First-principles data

r2SCAN meta-GGA gives trigonal Na₂(BF₄)(BH₄) (#156) a formation energy of -1.7 eV per atom.
a calculation of effective masses (r2SCAN on HSE06's structure, without spin-orbit coupling) gives tetragonal RbSr₂Nb₃O₁₀ (#123) (remark: or more) an electron mass in the heaviest direction of 50 mₑ and a hole mass in the heaviest direction of 50 mₑ.
r2SCAN+rVV10 gives orthorhombic Cs₂HfO₃ (#63) a density of 5.44 g/cm³, an energy above competing phases of 109 meV/atom and a cohesive energy of 5.45 eV/atom.
linear response in PBEsol predicts that ScMgRu2 (Fm-3m) has an electron-phonon coupling λ of 0.57.
DFT (PBE) predicts that hexagonal ThPt₂ (#191) has a calculated band gap of 0.0 eV. Experiment gives ThPt2 (I4/mmm) a band gap of 0 eV (metallic, no gap).
a model fitted to full electron-phonon transport (PBEsol, on bands fitted to HSE06's, with spin-orbit coupling) gives BeICl (Cmmm) (carriers: holes) a best power factor with holes, as a mean over directions, by a model fitted to full matrix elements of 4.4 μW/(cm K²).
r2SCAN meta-GGA predicts that hexagonal CaRhCuZn₃ (#187) has a volume of 16 Å³ per atom.
r2SCAN+rVV10 predicts that rhombohedral NaVO₃ (#161) has a volume of 11 Å³ per atom. In the lab, NaVO3 (Cc) shows a volume of 13.74 Å³/atom (diffraction).